Calculated properties

CdV₆Ge (space group Pm-3, no. 200) by DFT (PBE) -> mean atomic volume 14.4 Å³/atom
PbSn₃Se₄ (space group Pm-3m, no. 221) by PET-OMAD-S (machine-learned potential) -> mean atomic volume 26.9 Å³/atom
Hg₃Cd₃Se₂STe₃ (space group Cm, no. 8) by Stillinger-Weber (force field) -> mean atomic volume 30.3 Å³/atom
Sn₂CuAu (space group Pnnm, no. 58) by PET-MAD-S 1.6 (machine-learned potential) -> mean atomic volume 20.9 Å³/atom
ordered Cd₀.₂₅Mg₀.₂₅Hg₀.₅S₀.₂₅Te₀.₇₅ (space group Pm, no. 6) by DFT (PBE) -> mean atomic volume 33.3 Å³/atom
ordered Hf₀.₅Ti₀.₅Br₃Cl (space group P2, no. 3) by PET-MAD-S 1.6+D3(BJ) (machine-learned potential) -> mean atomic volume 29.9 Å³/atom
diamond cubic Sn by SevenNet-0 (machine-learned potential) -> mean atomic volume 36.6 Å³/atom; vs experimental value: volume 34.19 Å³/atom (diffraction)
ordered In₀.₈Al₀.₂Sb (space group I-4, no. 82) by PET-OMat-S (machine-learned potential) -> mean atomic volume 35.2 Å³/atom
VNb₃C₂N₂ (space group P-6m2, no. 187) by DFT (PBE) -> mean atomic volume 12.3 Å³/atom
ordered SrZr₀.₅Ti₀.₅O₃ (space group Fm-3m, no. 225) by r2SCAN meta-GGA -> mean atomic volume 13.0 Å³/atom
ordered In₀.₅Ga₀.₅S₀.₅Se₀.₅ (space group R3m, no. 160) by PBE+D3(BJ) -> mean atomic volume 25.2 Å³/atom
ordered CuIn₀.₅Al₀.₅O₂ (space group C2/m, no. 12) by DFT (PBEsol) -> mean atomic volume 11.7 Å³/atom
ZnSn₃O₄ (space group Pmm2, no. 25) by PBE+D3(BJ) -> mean atomic volume 17.4 Å³/atom
LiNbO3-type FeGaO₃ (space group R3c, no. 161) by PET-OMat-S (machine-learned potential) (remark: not the ground state) -> mean atomic volume 10.4 Å³/atom
TaVN2 (space group Imm2) by DFT (PBE) -> mean atomic volume 9.9 Å³/atom
SO3 (space group R-3c) by PET-MAD-S 1.6 (machine-learned potential) -> mean atomic volume 7.6 Å³/atom; vs experimental value: SO3 (Pna21): volume 14.49 Å³/atom (diffraction)
Janus SnSSe by PET-OMAD-S+D3(BJ) (machine-learned potential) -> mean atomic volume 22.3 Å³/atom
YAlO3 (space group R-3) by MACE-MPA-0 (machine-learned potential) -> mean atomic volume 11.6 Å³/atom; vs experimental value: YAlO3 (P63/mmc): volume 12.34 Å³/atom (diffraction)
C14 YMg₂ by DFT (PBEsol) -> mean atomic volume 25.3 Å³/atom; vs experimental value: volume 25.65 Å³/atom (diffraction)
AlAg (space group R-3m, no. 166) by DFT (PBEsol) -> mean atomic volume 16.2 Å³/atom
ordered Si₀.₅Sn₀.₁₂₅Ge₀.₃₇₅ (space group P2₁/m, no. 11) by DFT (PBEsol) -> mean atomic volume 22.6 Å³/atom
hexagonal NbB₂ by DFT (PBEsol) -> mean atomic volume 9.1 Å³/atom
Al (space group Fm-3m) by r2SCAN meta-GGA -> mean atomic volume 15.9 Å³/atom; vs experimental value: volume 16.60 Å³/atom (diffraction)
ordered Sc₀.₆In₀.₄N (space group C2/m, no. 12) by PET-MAD-S 1.6 (machine-learned potential) -> mean atomic volume 11.8 Å³/atom